Calculated properties

At the PET-OMat-S (machine-learned potential) level, Al5Sb3As2 (I-4m2) (remark: without LO-TO splitting) shows a highest Γ-point phonon frequency of 348 cm^-1. At the DFT (PBEsol) level, InAsS2 (P-6m2) (remark: without LO-TO splitting) shows a highest Γ-point phonon frequency of 321 cm^-1. At the r2SCAN+SOC level, YPtSb (F-43m) (+2% biaxial strain in the (001) plane) (remark: without LO-TO splitting) shows a highest Γ-point phonon frequency of 187 cm^-1. At the DFT (PBEsol) level, HAlO2 (Pmn21) (remark: without LO-TO splitting) shows a highest Γ-point phonon frequency of 2200 cm^-1. Experiment gives HAlO2 (boehmite, orthorhombic, Cmc21) a highest zone-centre phonon of 3290 cm⁻¹ (powder, 300 K, FTIR).